Simulation summary

[RPBE] anti-rutile Ti2N, (001) facet, 7.6 Å film: near-Fermi-level density of states (DOS, window half-width ≈ 0.2 eV) = 0.934 states/eV per atom
[hybrid DFT (HSE06)] Hf2Si3C5 (Cm): calculated widest band gap in the vicinity of the Fermi level = 1.526 eV, calculated highest occupied to lowest unoccupied eigenvalue gap = 1.526 eV
[PBE+D3(BJ)] BiSb3Se3Te3 (Cm), atomically thin sheet, 2 layers (remark: doubtful): electron affinity χ = 4.34 eV
[DFT (PBE)] Al4P2AsSb (R3m), Ge substituting for Sb, 1 in 4 (remark: doubtful: the moment doesn't fit the electron count, so bands are partly filled on this k-mesh): net μ_spin per cell = 0.560 μ_B, largest local magnetic moment (spin contribution) = 0.082 μ_B
[HSE06@PBE] ordered PbSe0.5Te0.5 (P4mm), (110) facet, 12.7 Å film: calculated VBM–CBM gap = 1.22 eV [measured: bulk PbSe0.5Te0.5 (alloy, Fm-3m): band gap = 0.3 eV (300 K, optical gap)]
[PBE+D3(BJ)] ordered Sb2Se0.5Te2.5 (C2/m), neutral missing Sb atom (next to 3 Se and 3 Te), 30-atom cell: average outward movement of the atoms coordinating the defect site = -0.021 Å, displacement d_max of the most displaced host atom = 0.155 Å
[B3LYP] Ca2Ti2MnO8 (C2/m): calculated VBM–CBM gap = 4.38 eV
[rSCAN] WGeSi (I4mm), (110) facet, 11.5 Å film: workfunction = 4.38 eV
[MACE-MPA-0 (machine-learned potential)] D024 TiNi3, (0001) facet, 18.7 Å film: surface energy = 1.94 J m⁻²
[DFT (PBEsol)] ZrMn2 Laves phase, (10-10) facet, 12.6 Å film: magnetic moment per atom = 0.45 Bohr magnetons per atom
[DFT-LDA] α-GeSe, atomically thin sheet, 3 layers: ionization energy = 4.47 eV [measured: GeSe (orthorhombic layered, Pnma): ionisation energy = 5.48 eV (XPS)]
[DFT (r2SCAN)] SnGeSi (P3m1), (11-20) facet, 4.2 Å film, hydrogen-capped: electron affinity χ = 2.93 eV
[DFT (r2SCAN)] face-centered cubic Pt: lattice parameter along the a axis = 3.943 Å [measured: a = 3.924 Å (fcc, 298 K)]
[DFT (PBEsol)] hcp Pd, (0001) facet, 4.6 Å film: near-Fermi-level density of states (DOS, window half-width ≈ 0.2 eV) = 2.236 states/eV per atom
[DFT (PBEsol)] NbSnS4 (P2/m), atomically thin sheet, 2 layers: near-Fermi-level density of states (DOS, window half-width ≈ 0.2 eV) = 0.419 states/eV per atom
[vdW-DF] Sn5ZnO6 (Pmm2), atomically thin sheet, 1 layer: calculated VBM–CBM gap = 2.80 eV
[DFT (PBE)] ordered ZnIn0.5Al1.5O4 (Cm), Cu on the Zn site (site 2 of 2), 1 in 4: substitution energy = 2.52 eV
[HSE06@PBE] β-Ga2O3, (100) facet, 17.9 Å film: ionization energy = 8.39 eV
[PET-OMAD-S (machine-learned potential)] LiCuZr4Sb6 (I-42m): G_Hill = 41.89 GPa, modulus of elasticity (Hill average) = 108.7 GPa, highest Gamma-point phonon wavenumber of the calculated cell = 381.9 cm⁻¹, mixing energy relative to CuZr2Sb3 and LiZr2Sb3 in the P-4m2 structure = -0.835 meV/atom, Poisson's ratio ν_H in the Hill approximation = 0.297, longitudinal wave speed c_L in a polycrystal = 4.424 km s⁻¹
[AM05] Rb2N2O3Se3 (Pm) (remark: doubtful): hole effective mass (harmonic mean over directions) = 2.621 m_e
[DFT (PBEsol)] CaCuP (P63/mmc), neutral P interstitial, 24-atom cell: displacement d_max of the most displaced host atom = 1.054 Å
[DFT (r2SCAN)] IrPt (R-3m), Au substituting for Pt, 1 in 16: lattice parameter along the a axis = 2.767 Å, c lattice constant = 13.44 Å, average distance from the dopant site to its 12 nearest neighbors = 2.783 Å, per-atom volume change ΔV/V_0 = 0.399 %
[DFT (PBEsol)] FeCo2Pt (Pmmm), (110) facet, 8.4 Å film: magnetic moment per atom = 1.64 Bohr magnetons per atom
[PBEsol+D3(BJ)] MgBC (P-6m2): near-Fermi-level density of states (DOS, window half-width ≈ 0.2 eV) = 0.167 states/eV per atom, average Fermi velocity = 11.38 10⁵ m/s
[DFT (PBEsol)] TiTaSi4 (F222), (110) facet, 8.3 Å film: ⟨d_NN⟩ = 2.508 Å, slab thickness between the outermost nuclei = 7.223 Å, smallest interatomic separation = 2.475 Å
[rSCAN] ordered Ga0.5Al0.5As0.5Sb0.5 (P3m1), (11-20) facet, 8.4 Å film: calculated VBM–CBM gap = 1.40 eV
[rVV10] ordered MoTe1.5S0.5 (Cm), atomically thin sheet, 2 layers (remark: doubtful): electron affinity χ = 4.74 eV
[r2SCAN+D3(BJ)] 4H-SnS2, atomically thin sheet, 2 layers: ionization energy = 7.06 eV [measured: SnS2 (P-3m1): ionisation energy = 6.44 eV (single crystal, 300 K, slight surface contamination, possible band bending, XPS)]
[DFT (PBEsol)] Tl2SiF6 (Fm-3m), neutral missing Tl atom, 36-atom cell: average outward movement of the atoms coordinating the defect site = 0.262 Å, displacement d_max of the most displaced host atom = 0.310 Å
[hybrid DFT (HSE06)] ordered W0.5Mo0.5S1.5Se0.5 (Pm), atomically thin sheet, 2 layers: calculated VBM–CBM gap = 1.64 eV
[DFT (PBEsol)] SnSi2Ge3 (P3m1): lattice parameter along the a axis = 4.056 Å, c lattice constant = 9.960 Å
[DFT (PBEsol)] C15 TiCo2 (Fd-3m): lattice parameter along the a axis = 6.544 Å [measured: a = 6.691 Å (TiCo2(c), cubic)]